First-principles data

| Formula | Symmetry | System | Functional | Remark | Result | experiment |
|---|---|---|---|---|---|---|
| Co3Ga | Pm-3m | - | rVV10+SOC | - | magnetic moment 0.97 μB per atom | - |
| NbNiSi2 | P4/nmm | neutral Si-on-Nb antisite, 32-atom cell | rVV10 | - | electronic density of states near the Fermi level (within about 0.4 eV) 0.565 states/eV per atom; spin polarisation in the vicinity of the Fermi level -4.08 %; maximum local spin moment 0.151 μ_B | - |
| Cs2 La1 Lu1 S4 | P-3m1, no. 164 | Hf_La, substituted fraction x = 1/4 | HSE06 | - | theoretical occupied-unoccupied gap 0.000 eV | - |
| Ca6 Ga1 Zn5 | Cmmm, no. 65 | (010) surface, 22.9 Å thick film | PET-OMat-S (machine-learned potential) | - | surface formation energy 0.55 J/m2 | - |
| Ge1 Pd2 | I4/mmm, no. 139 | Ga_Ge, substituted fraction x = 1/8 | HSE06 | - | electronic density of states near the Fermi level (within about 0.4 eV) 0.352 states/eV per atom | - |
| Au1 Ni4 Sc1 | F-43m, no. 216 | neutral Va_Au, supercell size: 24 atoms, reference: pure elements | r2SCAN | - | defect formation energy 2.26 eV | - |
| Co1 Mn1 Zn2 | I4/mmm, no. 139 | (100) surface, 3.6 Å thick film | PBEsol+DMFT | - | theoretical band gap E_g 0.00 eV | - |
| Ba1 Mg1 S4 Si1 | P21/m, no. 11 | Sb_Mg, substituted fraction x = 1/4 | PBEsol | - | net μ_spin per cell 1 μ_B; maximum local spin moment 0.332 μ_B | - |
| In4 Rb1 | I4/mmm, no. 139 | neutral Va_In (4-fold site), 25 atoms per supercell | HSE06 | - | electronic density of states near the Fermi level (within about 0.4 eV) 0.333 states/eV per atom | - |
| Y9Al3N2 | P-3m1 | neutral Y vacancy (13-fold site), 28-atom cell | r2SCAN | doubtful: the result may have an error that comes from the set-up or the analysis | mean outward relaxation of the nearest neighbours around the defect 0.049 Å | - |
| La3 Ni1 | Pnma, no. 62 | (100) surface, 3.5 Å thick film | r2SCAN | - | work function φ 2.89 eV | - |
| F5 Li3 O1 V1 | P1, no. 1 | Sc_V, substituted fraction x = 1/4 | r2SCAN | - | substitution energy E_sub -1.05 eV | - |
| Al1 In2 Ir2 Ni1 Ti3 | - | (010)-oriented slab, film thickness ~13 Å, plane indexed on the ordered lattice, Mg replacing the outermost In atoms | PBEsol | - | work function φ 4.20 eV | - |
| Cu1 Pt2 Y1 | I4/mmm, no. 139 | (100) surface, 10.2 Å thick film | HSE06 | doubtful: it includes the strain energy of another functional's geometry | surface formation energy 1.57 J/m2 | - |
| K2 Mn3 S4 | P2/c, no. 13 | neutral Va_K (site 2 of 2), 36 atoms per supercell | HSE06 | not the ground state | theoretical maximum gap around the Fermi energy 2.172 eV; net μ_spin per cell 59 μ_B; maximum local spin moment 4.441 μ_B | - |
| C1 Hf2 N4 Ti3 | I4mm, no. 107 | (110) surface, 4.4 Å thick film | r2SCAN | - | work function φ 2.94 eV | - |
| Mo1 S3 Se1 Ta1 | P-3m1, no. 164 | neutral Va_Mo, 36 atoms per supercell | BEEF-vdW | - | electronic density of states near the Fermi level (within about 0.4 eV) 0.388 states/eV per atom | - |
| Co1 Ga1 Mo1 | I4mm, no. 107 | - | PBEsol | - | magnetic moment 0.08 μB per atom | - |
| Ag2 Cu1 | P3m1, no. 156 | Cd_Ag (site 3 of 6), substituted fraction x = 1/24 | MS-B86bl | doubtful: it includes the strain energy of another functional's geometry | substitution energy E_sub -0.20 eV | - |
| MnPdS2 | R-3m | (11-20) surface, 7.8 Å film | r2SCAN | - | average nearest-neighbour interatomic distance 2.301 Å; height difference between the highest and lowest nuclei in the film 6.767 Å; smallest interatomic separation 2.255 Å | - |
| Fe5 Ga1 V4 | P4/mmm, no. 123 | - | PBEsol | - | minimum optical phonon frequency ω_min at the Γ point (imaginary modes negative) 75.75 cm⁻¹ | - |
| Ni1 Si1 Zr1 | Imm2, no. 44 | - | r2SCAN | - | a-axis length 3.934 Å; lattice parameter b 6.656 Å; unit-cell parameter c 6.871 Å; calculated density 6.572 g/cm^3; average nearest-neighbour interatomic distance 2.452 Å; smallest interatomic separation 2.292 Å | - |
| S3 V2 | R-3c, no. 167 | - | PBEsol+DMFT | - | theoretical band gap E_g 0.00 eV | - |
| Pd3Te2 | R32 | - | r2SCAN | - | theoretical band gap E_g 0.00 eV | - |
| LaPt4CuAlGa | P2/m | - | r2SCAN | - | formation enthalpy -0.88 eV/atom | - |
| NiAg2CuO4 | P2/m | neutral Ni vacancy, 32-atom cell, from the pure elements | HSE06 | doubtful: it includes the strain energy of another functional's geometry | defect formation energy 5.91 eV | - |
| Co1 S1 Te1 | P3m1, no. 156 | atomically thin sheet, 1 monolayer | rVV10 | - | electronic density of states near the Fermi level (within about 0.2 eV) 0.500 states/eV per atom | - |
| Ac1 At3 | P63/m, no. 176 | - | sX-LDA | - | theoretical smallest direct gap 3.120 eV; m_h* (harmonic average over directions) 0.611 m_e | - |
| As1 Ga1 In4 Sb4 | R3m, no. 160 | neutral As_In (site 1 of 4), 30 atoms per supercell | PBEsol | - | electronic density of states near the Fermi level (within about 0.4 eV) 0.126 states/eV per atom | - |
| V8 W1 | I4/mmm, no. 139 | - | HSEsol | - | theoretical band gap E_g 0.00 eV | - |
| perovskite LaZrNO2 | - | neutral N_i, 40 atoms per supercell | HSE06 | - | theoretical maximum gap around the Fermi energy 2.116 eV; theoretical occupied-unoccupied gap 2.116 eV; net μ_spin per cell 1 μ_B; maximum local spin moment 0.230 μ_B | undoped LaZrNO2 (Pnma): band gap = 2.8 eV |
| Pd2 Y1 Zn4 | P42/mnm, no. 136 | - | SOGGA | - | electronic density of states near the Fermi level (within about 0.4 eV) 0.374 states/eV per atom | - |